First-principles data

LDA run on LiYRhAs in F-43m finished: hole eff. mass (directional harmonic avg.) = 0.292 m₀
GGA-PBEsol run on LuGe2TaO8 in I-4 (remark: doubtful) finished: hole eff. mass (directional harmonic avg.) = 1.484 m₀
LDA run on potassium metaborate (KBO2) in C2/m (remark: doubtful) finished: hole eff. mass (directional harmonic avg.) = 2.957 m₀
vdW-DF run on LaIn3Cu4O8 in R-3m (remark: doubtful) finished: hole eff. mass (directional harmonic avg.) = 2.108 m₀
GGA-PBEsol run on MgCd2AsClI2 in Pm (remark: doubtful) finished: hole eff. mass (directional harmonic avg.) = 0.324 m₀
PBEsol+D3(BJ) run on Cs2TeBr3Cl3 in Cm finished: hole eff. mass (directional harmonic avg.) = 1.227 m₀
optB88-vdW run on SrAg2S2 in P-3m1 finished: hole eff. mass (directional harmonic avg.) = 0.354 m₀
optB88-vdW run on BaSrSbI in R3m finished: hole eff. mass (directional harmonic avg.) = 0.513 m₀, polycrystalline shear modulus in the Voigt-Reuss-Hill approximation = 14.21 GPa, aggregate Young's modulus Y (VRH) = 35.63 GPa, C11 = 46.01 GPa, C12 = 14.53 GPa
r2SCAN+D3(BJ)-ATM run on Mg2Zn2OTe3 in Cm finished: hole eff. mass (directional harmonic avg.) = 0.291 m₀
r²SCAN run on Ag2MgSiO4 in I-42m finished: hole eff. mass (directional harmonic avg.) = 2.586 m₀
rVV10 run on SnSc4Te7 in P-3m1 (remark: doubtful: the gap is so narrow that the bands may be inverted) finished: hole eff. mass (directional harmonic avg.) = 0.457 m₀
r²SCAN run on Na2Al2SSe3 in C2 (remark: doubtful) finished: hole eff. mass (directional harmonic avg.) = 1.541 m₀
TASK run on YCuS2 in P3m1 finished: hole eff. mass (directional harmonic avg.) = 0.778 m₀
GGA-PBEsol run on CaGa2Se2Te2 in Cccm (remark: doubtful: two programs disagree under PBEsol) finished: hole eff. mass (directional harmonic avg.) = 0.501 m₀
GGA-PBEsol run on Cs3KAg4O4 in P1 (remark: doubtful) finished: hole eff. mass (directional harmonic avg.) = 0.809 m₀
LDA run on Cd2HgZnS3Se in Pm finished: hole eff. mass (directional harmonic avg.) = 0.182 m₀
HSE06+D3(BJ) run on AlGa3Se8 in P1 finished: hole eff. mass (directional harmonic avg.) = 1.093 m₀, polycrystalline shear modulus in the Voigt-Reuss-Hill approximation = 16.33 GPa, aggregate Young's modulus Y (VRH) = 40.65 GPa, highest phonon frequency at q = 0 for the cell used in the calculation = 433.8 cm^-1, mixing enthalpy with respect to P-1 GaSe2 and P-1 AlSe2 = 0.833 meV per atom, νH = 0.245
r2SCAN+rVV10+SOC run on CsBaBr3 in Pnma finished: hole eff. mass (directional harmonic avg.) = 1.501 m₀
r²SCAN run on Th3P4-type Ti3N4 in I-43d finished: hole eff. mass (directional harmonic avg.) = 2.663 m₀
r²SCAN run on Bi2O2Se in Immm finished: hole eff. mass (directional harmonic avg.) = 0.752 m₀ [experimental value: Bi2O2Se (I4/mmm): hole mass 2.41 m_e (single crystal, longitudinal, ARPES)]
r²SCAN run on Cs3KH4O4 in P1 (remark: doubtful) finished: hole eff. mass (directional harmonic avg.) = 2.250 m₀
GGA-PBEsol run on Ca2PbS3 in P-3m1 finished: hole eff. mass (directional harmonic avg.) = 0.380 m₀, polycrystalline shear modulus in the Voigt-Reuss-Hill approximation = 37.16 GPa, aggregate Young's modulus Y (VRH) = 92.63 GPa, C11 = 104.6 GPa, C12 = 31.59 GPa
GGA-PBEsol run on Zn3Se2Te in Imm2 finished: hole eff. mass (directional harmonic avg.) = 0.204 m₀, polycrystalline shear modulus in the Voigt-Reuss-Hill approximation = 27.06 GPa, aggregate Young's modulus Y (VRH) = 70.46 GPa, νH = 0.302, longitudinal wave speed cL in a polycrystal = 4.155 km s⁻¹
GGA-PBEsol run on NaIH6 in R-3m finished: hole eff. mass (directional harmonic avg.) = 0.510 m₀
r²SCAN run on BeAg2SnTe2Se2 in C2 finished: hole eff. mass (directional harmonic avg.) = 0.240 m₀, highest phonon frequency at q = 0 for the cell used in the calculation = 459.7 cm^-1, mixing enthalpy with respect to I-4 BeAg2SnSe4 and I-4 BeAg2SnTe4 = 12.69 meV per atom
r²SCAN run on Mg2HgZnTe4 in I-42m finished: hole eff. mass (directional harmonic avg.) = 0.287 m₀, highest phonon frequency at q = 0 for the cell used in the calculation = 260.7 cm^-1
BEEF-vdW run on BeMg3S4 in P-43m finished: hole eff. mass (directional harmonic avg.) = 0.760 m₀, polycrystalline shear modulus in the Voigt-Reuss-Hill approximation = 26.77 GPa, aggregate Young's modulus Y (VRH) = 70.17 GPa, C11 = 82.59 GPa, C12 = 51.31 GPa, C44 = 38.37 GPa
GGA-PBEsol run on Ag2Ga2SeTe3 in C2 (remark: doubtful: the gap is so narrow that the bands may be inverted) finished: hole eff. mass (directional harmonic avg.) = 0.075 m₀
r²SCAN run on BSi2P in I-42d finished: hole eff. mass (directional harmonic avg.) = 0.285 m₀
r²SCAN run on gallium vanadate (GaVO4) in P2/c (remark: doubtful) finished: hole eff. mass (directional harmonic avg.) = 1.111 m₀
r²SCAN run on RbLiHgTe2 in Cmme finished: hole eff. mass (directional harmonic avg.) = 1.494 m₀, highest phonon frequency at q = 0 for the cell used in the calculation = 317.7 cm^-1
optB86b-vdW run on NaLi5TePo2 in Imm2 finished: hole eff. mass (directional harmonic avg.) = 0.429 m₀